DFT results

half-Heusler LiBeSb | HSE06+D3 | calculated least direct gap 2.54 eV | calculated band gap with spin-orbit coupling 1.30 eV | density 4.89 g/cm³ | energy above competing phases -30 meV/atom
Li2CdGeS4 (Pmn21) | DFT (r2SCAN) | volume 21.3 Å³/atom; vs experiment: volume 21.10 Å³/atom (296 K, diffraction)
Fe5Ge (C2/m) | DFT (r2SCAN) | volume 11.9 Å³/atom
Sc2Se2S (C2/m) | r2SCAN+rVV10 | shear modulus 40 GPa | Young's modulus 98 GPa
Sc2Nb3Si3 (Cmcm) | DFT (r2SCAN) | net moment 0.00 μB/atom
CaWN3 (C2/m) | DFT (r2SCAN) | bulk modulus 125 GPa
GaAl2N3 (Cm), start: r²SCAN | G0W0 from r2SCAN | least direct gap by G0W0 from r2SCAN 5.27 eV | excess of the least direct gap over the band gap by G0W0 from r2SCAN 0.00 eV; vs experiment: GaAl2N3 (alloy, P63mc): band gap 4.87 eV (film, optical transmittance and reflectance)
ScAl2Si(112) slab (P4/mmm) | DFT (r2SCAN) | work function 4.02 eV
C15 CaAl2(110) slab | DFT (r2SCAN) | surface energy 1.06 J/m2
Ta14AuS2 (R-3) | DFT (r2SCAN) | energy of formation -0.29 eV/atom
Y3AlSe6 (Cmc21) | DFT (r2SCAN) | bulk modulus 58 GPa
NaAsS2 (P21/c) | r2SCAN, without spin-orbit coupling, over all directions | mean electron mass 0.60 m_e